Calculated properties

Crystal & Symmetry & Case & Theory & Remark & Result & experimental value \\
\hline
ordered In$_{0.125}$Ga$_{0.875}$Se & P3m1 & +3.6% shear, axes [1-100] and [0001] & RPBE+D3 & - & m$_h$* (harmonic average over directions) 0.275 m_e & - \\
InGa$_4$P$_4$Sb & R3m & - & MACE-MPA-0 (machine-learned potential) & - & frequency of the lowest Γ-point optical mode (negative values denote imaginary frequencies) 39.76 cm-1 & - \\
MgInAlO$_4$ & R3m & -1% [1-100] uniaxial strain & SevenNet-0 (machine-learned potential) & - & frequency of the lowest Γ-point optical mode (negative values denote imaginary frequencies) 110.8 cm-1 & - \\
MgAg & Pm-3m & - & rev-vdW-DF2 & - & density of electronic states g(E) within roughly 0.2 eV on either side of the Fermi level 0.278 states/eV per atom; mean Fermi speed 13.25 10⁵ m/s & - \\
ZrSi$_2$N$_4$ & I-42d & - & PET-OMat-S (machine-learned potential) & - & V/N 11 Å3/atom & - \\
4H-Ge & P63/mmc & - & Tersoff (force field) & without LO-TO splitting & highest optical phonon frequency at Γ 330 cm-1 & Ge (Fd-3m): highest zone-centre phonon = 300 cm⁻¹ (at room temperature, by Raman spectroscopy, on intrinsic Ge) \\
ScInO3 & R32 & - & DFT-PBEsol & doubtful & m$_h$* (harmonic average over directions) 1.367 m_e & - \\
AsScSeTe$_2$ & R3m & - & r2SCAN+rVV10 & - & formation energy -0.8 eV atom⁻¹ & - \\
ScAuGe & P6$_3$mc & - & LAK & - & computed band-gap energy 0.0 eV & - \\
CuGaTe2 & R-3m & - & DFT-PBEsol & - & formation energy -0.1 eV atom⁻¹ & CuGaTe2 (I-42d): formation enthalpy = -168.2 kJ/mol \\
ordered Sc$_{0.5}$Ga$_{0.5}$N & P3m1 & under an applied pressure of 5 GPa & DFT-PBE & - & average electron effective mass 0.21 m_e & - \\
SrPbZr2O6 & Pmm2 & - & DFT-PBE & - & crystal density 6.420 g/cm³; average nearest-neighbour interatomic distance 2.162 Å; length of lattice vector a 4.158 Å; lattice constant b 8.349 Å; cell length c 4.272 Å; mean Sr-site bond distance (CN = 12) 2.951 Å & - \\
Hg$_2$Fe$_2$Nb$_2$O$_9$ & P-3c1 & - & PBE+U & - & formation energy -2.0 eV atom⁻¹ & - \\
cubic SrRuO$_3$ & - & - & RPBE & doubtful: it includes the strain energy of another functional's geometry & formation energy -1.7 eV atom⁻¹ & - \\
Mg$_2$OsH$_6$ & Fm-3m & - & SevenNet-0 (machine-learned potential) & - & frequency of the lowest Γ-point optical mode (negative values denote imaginary frequencies) 128.9 cm-1 & - \\
LiAuS & Fddd & +1% biaxial strain parallel to (100) & DFT (LDA) & - & V/N 18 Å3/atom & unstrained LiAuS (Fddd): volume = 18.69 Å³/atom (153 K, diffraction) \\
CuZnSe$_2$ & R3m & +1% biaxial strain parallel to (0001) & DFT-r2SCAN & - & V/N 22 Å3/atom & - \\
ordered Si$_{0.5}$Ge$_{0.5}$ & P6$_3$mc & +4.5% shear, axes [11-20] and [1-100] & DFT-PBE & - & E$_{strained}$ − E$_{unstrained}$ 7.702 meV/atom; shear component of the stress tensor 2.429 GPa & - \\
ordered In$_{0.8}$Ga$_{0.2}$P & Imm2 & -2.4% [001] uniaxial strain & DFT-r2SCAN & - & average electron effective mass 0.09 m_e & - \\
CuAlGeSe$_4$ & I-4 & +2% biaxial strain parallel to (100) & PET-MAD-S 1.6 (machine-learned potential) & - & E$_{strained}$ − E$_{unstrained}$ 3.767 meV/atom; mean biaxial stress (tension positive) 1.256 GPa & - \\
InGaN2 & P3m1 & -3% uniaxial strain along [11-20] & PBE+D3 & doubtful: the gap is so narrow that the bands may be crossed or inverted & computed band-gap energy 0.1 eV & In0.5Ga0.5N (alloy, wurtzite, P63mc): band gap = 1.75 eV (film, 295 K, optical absorption) \\
Hf1 O6 Ru1 Sn2 & P4/mmm & pressurized to 8 GPa & revPBE & - & net spin moment 0.1 μ_B/atom & - \\
rock-salt CrN & Fm-3m & - & DFT-PBE & not the ground state; doubtful & aggregate compressional wave velocity V$_P$ 7.876 km s⁻¹; transverse acoustic velocity v$_T$ in polycrystalline form 4.399 km s⁻¹; Debye temperature from elastic wave velocities 699.5 K & - \\
ScAuF$_4$ & R-3m & - & DFT-PBE & - & V/N 14 Å3/atom & - \\
InGa$_3$Al$_2$P$_6$ & P3m1 & at the lattice parameters of InGa$_3$Al$_2$As$_6$ & SCAN & - & computed minimum direct band gap 1.049 eV & - \\
CoNiGe$_2$ & Pmc2$_1$ & - & DFT-r2SCAN & - & density of electronic states g(E) within roughly 0.2 eV on either side of the Fermi level 0.280 states/eV per atom & - \\
CdTe & P6$_3$/mmc & - & PET-OMAD-S (machine-learned potential) & - & V/N 27 Å3/atom & CdTe (F-43m): volume = 34.01 Å³/atom (diffraction) \\
Ba$_2$ZrTiO$_6$ & Fm-3m & under an applied pressure of 20 GPa & DFT-PBE & - & V/N 13 Å3/atom & - \\
Co3NiSiSn & P3m1 & - & SevenNet-0 (machine-learned potential) & without LO-TO splitting & highest optical phonon frequency at Γ 295 cm-1 & - \\
Tl$_3$AsS$_3$ & R3m & -1% biaxial strain parallel to (11-20) & rSCAN & - & computed minimum direct band gap 0.919 eV & - \\
In2Os2O7 & Fd-3m & - & SCAN & doubtful: it includes the strain energy of another functional's geometry & formation energy -1.3 eV atom⁻¹ & - \\
dhcp Cu & - & - & GFN1-xTB (tight binding) & without LO-TO splitting & highest optical phonon frequency at Γ 149 cm-1 & - \\